Compound  Symmetry  Case  Functional  Remark  Result  expt.
Li2InGaS4  I-4  -  MACE-MPA-0 (machine-learned potential)  without LO-TO splitting  highest zone-center phonon 369 cm⁻¹  -
Mg6PtGa2  P-62m  -  TPSS  -  density of states within about 0.2 eV of the Fermi level 0.333 states/eV per atom  -
ZrTiO4  C2  under biaxial strain of -1.5% in the (001) plane  G0W0+BSE  -  binding energy of the lowest direct exciton 0.488 eV; energy of the lowest bright exciton 3.997 eV; refractive index at 589 nm with excitons 2.337  ZrTiO4 (Pbcn): refractive index 2.2 (film, at 500 nm)
CdZn3TeS3  Amm2  -  PET-MAD-S 1.6 (machine-learned potential)  -  shear modulus (Hill average) 24.05 GPa; Young's modulus (Hill average) 63.55 GPa; highest zone-centre vibration of the computed cell 302.1 cm⁻¹; energy of mixing from CdZn3S4 and CdZn3Te4 in the Amm2 structure 88.07 meV/atom; Poisson's ratio (Hill average) 0.321; longitudinal speed of sound in a polycrystal 4.375 km/s  -
Sr2MgB2O6  C2/m  -  r2SCAN+D3(BJ)-ATM  -  formation energy -3.09 eV per atom  -
SrCaNi2Ag2Si4  C222  -  HSE06 hybrid DFT  -  formation energy -0.30 eV per atom  -
InCuSe2  R-3m  -  DFT (PBEsol)  -  volume 26.1 Å³ per atom  InCuSe2 (I-42d): volume 24.30 Å³/atom (293 K, diffraction)
PtPdZn  I4mm  -  r2SCAN-L  -  formation energy -0.43 eV per atom  -
Sc2HfCu  P4/mmm  -  DFT-LDA  -  volume 18.3 Å³ per atom  -
NiGeF6  R-3  -  MACE-MPA-0 (machine-learned potential)  -  volume 12.0 Å³ per atom  -
NaMgBN2  I-4m2  -  DFT-LDA  -  computed smallest direct gap 2.727 eV  -
Ir2PdZn3  Cmmm  -  DFT (PBEsol)  -  bulk modulus 214 GPa  -
Ag2ZnGeSe3S  Cm  -  DFT (PBEsol)  -  highest zone-centre vibration of the computed cell 334.4 cm⁻¹; energy of mixing from Ag2ZnGeS4 and Ag2ZnGeSe4 in the I-42m structure 1.978 meV/atom  -
InGa2N3  I-4m2  ε_[001] = -1.5%, uniaxial  SCAN+rVV10  -  energy relative to the unstrained cell 1.337 meV/atom; uniaxial stress, positive in tension -2.138 GPa  -
BaYAu2  P4/mmm  -  LAK  -  volume 28.7 Å³ per atom  -
Sr4Zn2SbAsBi2  Cm  -  PET-OMat-S (machine-learned potential)  -  volume 33.1 Å³ per atom  -
KScSe2  R-3m  -  DFT (PBEsol)  -  lowest optical phonon at the zone centre (negative if imaginary) 107.3 cm⁻¹; mean electronic relative permittivity 6.735; long-wavelength refractive index (mean over directions) 2.595; birefringence (extraordinary less ordinary index) -0.536  -
TiCuZnAl  Pmmm  -  r2SCAN meta-GGA  -  lattice constant a 3.776 Å; lattice constant b 3.875 Å; lattice constant c 3.890 Å; density 5.945 g/cm³; mean distance to the nearest neighbour 2.705 Å  -
HfTiS4  P2/m  -  HSE06+D3  -  computed band gap 1.08 eV  -
BaSrS2O8  R-3  on the lattice of BaSrSe2O8  r2SCAN meta-GGA  -  mean distance to the nearest neighbour 1.703 Å; mean distance from the S site to its 4 nearest neighbours 1.486 Å  -
wurtzite BeTe  P63mc  -  DFT (PBEsol)  -  volume 22.1 Å³ per atom  -
CsTlSe  P4/nmm  -  sX-LDA  -  volume 36.3 Å³ per atom  -
BaInGa3  I-4m2  -  TM  -  formation energy -0.46 eV per atom  -
BaSrMg2SeS3  Pmm2  -  DFT (PBEsol)  -  hole mass (harmonic mean over directions) 0.543 m_e; shear modulus (Hill average) 26.58 GPa; Young's modulus (Hill average) 68.14 GPa; highest zone-centre vibration of the computed cell 354.6 cm⁻¹; energy of mixing from Ba2Mg2SeS3 and Sr2Mg2SeS3 in the Pmm2 structure 9.523 meV/atom; Poisson's ratio (Hill average) 0.282  -